Computed values

SnSi3Ge4 (P3m1), at 1 GPa | DFT-HSE06 | cell volume per atom: 22.8 Å^3/atom
GePb2Te3 (P-3m1) | DFT-HSE06 | cell volume per atom: 31.7 Å^3/atom
CsClF6 (R-3m), uniaxially strained by -1% along [11-20] | DFT (LDA) | cell volume per atom: 15.9 Å^3/atom
Au3InBi2 (I4/mmm) | DFT-r2SCAN | cell volume per atom: 24.8 Å^3/atom
CdZn3SeTe2S (Pm) | Stillinger-Weber (force field) | cell volume per atom: 26.0 Å^3/atom
AsF3 (Cmcm) | HSE06+D3 | cell volume per atom: 14.4 Å^3/atom
Co5Ge (P2/m) | MACE-MPA-0 (machine-learned potential) | cell volume per atom: 11.3 Å^3/atom
Ca6S5Se (C2/m), uniaxially strained by -1% along [100] | DFT (LDA) | cell volume per atom: 22.2 Å^3/atom
ordered WS1.5Te0.5 (P3m1) | r2SCAN+rVV10 | cell volume per atom: 19.7 Å^3/atom
yavapaiite-type SrGeP2O8 (C2/m) | DFT-HSE06 | cell volume per atom: 12.3 Å^3/atom; vs experiment: SrGeP2O8 (C2/c): volume = 12.17 Å³/atom (293 K, diffraction)
Ga4AlN4P (R3m) | DFT-r2SCAN | cell volume per atom: 12.8 Å^3/atom
Co4P4SeS3 (R3) | PET-OMat-S (machine-learned potential) | cell volume per atom: 13.6 Å^3/atom
wurtzite CdSe, uniaxially strained by -1% along [1-100] | BEEF-vdW | cell volume per atom: 30.5 Å^3/atom; vs experiment: unstrained CdSe (P63mc): volume = 28.05 Å³/atom (diffraction)
ordered Sn0.5Ge0.5 (Cm) | HISS | cell volume per atom: 27.1 Å^3/atom
FrK3I4 (Cmmm) | DFT-HSE06 | cell volume per atom: 50.1 Å^3/atom
HfMoSn2S8 (C2/m), at 0.5 gigapascals | DFT-HSE06 | cell volume per atom: 22.9 Å^3/atom